Rb2ZrCl6 (space group P-3m1) by r²SCAN => calculated energy band gap 3.98 eV
TiCoPdGa (space group I-4m2), under an applied pressure of 4 GPa by PBEsol+SOC => calculated energy band gap 0.00 eV
In5AlSb3As3 (space group P3m1) by r2SCANh => calculated energy band gap 0.23 eV
In2GaAs2Bi (space group Cm), fixed In2GaAs2Sb cell by HSE06 => calculated energy band gap 0.00 eV
ZrTiNi2Ge4 (space group P4mm), at 10 GPa by HSE12s => calculated energy band gap 0.00 eV
SrSiN2 (space group I-42d), fixed SrGeN2 cell by revM06 => calculated energy band gap 6.02 eV [experiment: unstrained SrSiN2 (P21/c): band gap = 4.2 eV (powder, diffuse reflectance)]
Mg3Hf3Ir3In2Ga (space group Imm2) by HSE06 => calculated energy band gap 1.24 eV
BaCu2In (space group R-3m) by PBEsol => calculated energy band gap 0.00 eV
ScPt2In (space group P4/mmm) by r2SCAN+SOC => calculated energy band gap 0.00 eV
Cu2CdSiS4 (space group Pmn21), at 10 GPa by DD-r2SCANH => calculated energy band gap 2.92 eV [experiment: Cu2CdSiS4 (Pmn21) at ambient pressure: band gap = 2.52 eV (powder, UV/Vis/NIR diffuse reflectance)]
In3Ga2P3As2 (space group R3m) by HSE06 => calculated energy band gap 0.75 eV
Na2InGaTe4 (space group I-42m) by HISS => calculated energy band gap 1.57 eV
wurtzite indium phosphide, ε = -2.4% along [11-20], all other strain components zero by HSE06 => calculated energy band gap 1.46 eV [experiment: InP (P63mc): band gap = 1.42 eV (nanostructure, 300 K, photoluminescence)]
MgSe (magnesium selenide) (space group R3m) by vdW-DF-C09 => calculated energy band gap 2.74 eV [experiment: MgSe (zincblende, F-43m): band gap = 4.0 eV]
Co4P4SeS3 (space group R3) by evGW0@PBEsol => calculated energy band gap 1.75 eV
TaNb3N4 (space group Cm) by revPBE0 => calculated energy band gap 1.50 eV